| compound | space group | functional | ΔH_f [eV/atom] | lab value |
|---|---|---|---|---|
| In3Hf4Ta3O20 | P-1, #2 | r2SCANh | -3.10 | - |
| TlPdSb2O8 | Immm | r²SCAN | -1.11 | - |
| Au2TcI6 | C2/m | r2SCAN+rVV10 | -0.05 | - |
| RuP3 | P-1 | r²SCAN | -0.44 | - |
| RbPd4As2 | R-3m, #166 | r²SCAN | -0.40 | - |
| InPaF6 | P4_2/m, #84 | r²SCAN | -3.52 | - |
| Li5BrCl4 | I4/m | PBE | -1.78 | - |
| Mn3NiZnIn | P3m1 | r²SCAN | -0.09 | - |
| MnCO3·2H2O | C2/c, #15 | r2SCAN+U+rVV10 | -1.41 | - |
| RbFe2F6 | Imma, #74 | r2SCAN+rVV10 | -2.71 | - |
| Ir2SbAsTe2 | P2_1, #4 | r²SCAN | -0.46 | - |
| CaFe11O16 | P1, #1 | r2SCAN+U | -1.76 | - |
| zinc-blende GaSb | F-43m, #216 | r²SCAN | -0.23 | formation enthalpy -41.9 kJ/mol, or -0.217 eV per atom |
| Ba2PdGe2O7 | C2/c | r²SCAN | -2.13 | - |
| RbAuCO3 | Pmma | HSE06+D3 | -1.27 | - |
| Cs3Au3SbAs | P2_1/m, #11 | r2SCAN+rVV10 | -0.57 | - |
| Mn2CuGe | P4/mmm, #123 | r²SCAN | -0.09 | - |
| CaIr2Si2 | I4/mmm, #139 | PBE | -0.93 | - |
| Eu2Co3RuP4 | C222, #21 | r²SCAN | -0.94 | - |
| MgVS2 | R-3m, #166 | HSE06 | -1.57 | - |
| MnSnF6 | R-3, #148 | r2SCAN+U+rVV10 | -2.85 | - |
| Ca3Co5O10 | P-1, #2 | r2SCAN+U | -1.92 | - |
| BaCaP6 | Cm, #8 | r2SCAN+rVV10 | -0.75 | - |
| CaPd3O4 | Pm-3n, #223 | r²SCAN | -1.35 | - |
| LuCo2Be3 | P6/mmm, #191 | r²SCAN | -0.18 | - |
| RbNi3Te3 | Fmmm, #69 | r2SCAN+rVV10 | -0.38 | - |
| IrTe6Br3 | R-3c | PBE | -0.29 | - |
| scacchite (MnCl2) | R-3m | r2SCAN+U+rVV10 | -1.64 | formation enthalpy -481.3 kJ/mol, or -1.663 eV/atom (scacchite, 298.15 K) |
| K3Na(SO4)2 | P-3m1 | HSE06 | -1.93 | - |
| Sc2B3C9 | Pm | PBE | -0.23 | - |
| NaSnF3 | R-3 | r²SCAN | -2.64 | - |
| NiSO4 | Cmcm, #63 | r2SCAN+U | -1.52 | formation enthalpy -213.6 kcal/mol, or -1.544 eV/atom (298 K, dissociation pressure) |